{"formula": "TiZrPb2O6", "sg": "I4mm", "case": "(001) in-plane biaxial strain of -1.5%", "xc": "PBEsol", "a-axis lattice constant [Å]": 5.584, "c-axis length [Å]": 8.521, "density [g/cm³]": 8.120, "average distance from each atom to its closest neighbor [Å]": 2.034, "shortest Zr–neighbor distance in the first coordination shell [Å]": 1.938, "maximum first-shell Zr–neighbour separation r_max [Å]": 2.465}
{"formula": "Sn2KI5", "sg": "I4/mcm", "xc": "PBE", "theoretical Eg [eV]": 1.51}
{"formula": "FePdAs", "sg": "P-62m", "xc": "PBE", "theoretical Eg [eV]": 0.00}
{"formula": "Ti4MgCoO8", "sg": "F-43m", "xc": "AM05", "magnetic moment per atom [Bohr magnetons per atom]": 0.08}
{"formula": "SiO2", "sg": "P6_322", "case": "(0001) in-plane biaxial strain of +1.2%", "xc": "PBE", "remark": "without LO-TO splitting", "highest phonon wavenumber at q = 0 (without LO–TO splitting) [cm^-1]": 1225, "experimental value": "unstrained SiO2 (P42/mnm): highest zone-centre phonon = 966.2 cm⁻¹ (Raman)"}
{"formula": "HFeO2", "sg": "Pmn2_1", "case": "(001) in-plane biaxial strain of +0.8%", "xc": "SevenNet-l3i5 (machine-learned potential)", "ΔE vs. the undeformed cell [meV/atom]": 0.913, "average in-plane normal stress (+ tensile, − compressive) [GPa]": 2.120}
{"formula": "Sn3V10Si3", "sg": "P-62m", "case": "(10-10) in-plane biaxial strain of -2.4%", "xc": "SCAN", "mean density of states in a window of roughly ±0.4 eV centred on EF [states/eV per atom]": 0.726}
{"formula": "MgCdW2O8", "sg": "P2", "case": "+2.4% uniaxial strain along [001]", "xc": "r²SCAN", "remark": "doubtful", "shortest Mg–neighbor distance in the first coordination shell [Å]": 2.120, "maximum first-shell Mg–neighbour separation r_max [Å]": 2.190}
{"formula": "AlSc5N6", "sg": "C2/m", "case": "uniaxial [100] strain of -0.5%", "xc": "MACE-MPA-0 (machine-learned potential)", "ΔE vs. the undeformed cell [meV/atom]": 0.310, "uniaxial stress σ (positive in tension) [GPa]": -1.808}
{"formula": "SiSn", "sg": "Pm-3m", "xc": "r²SCAN", "enthalpy of formation [eV per atom]": 0.67}
{"formula": "rock-salt LiCl", "case": "+2% axial strain along [111] at fixed cross-section", "xc": "PET-MAD-S 1.6 (machine-learned potential)", "remark": "without LO-TO splitting", "highest phonon wavenumber at q = 0 (without LO–TO splitting) [cm^-1]": 179, "experimental value": "LiCl (Fm-3m): highest zone-centre phonon = 201 cm⁻¹ (film, far-infrared transmission)"}
{"formula": "ZnK4CSe", "sg": "R3m", "case": "(0001) biaxial strain, ε∥ = -3%, ε⊥ = 0", "xc": "PBE", "remark": "doubtful", "mean density of states in a window of roughly ±0.2 eV centred on EF [states/eV per atom]": 0.064}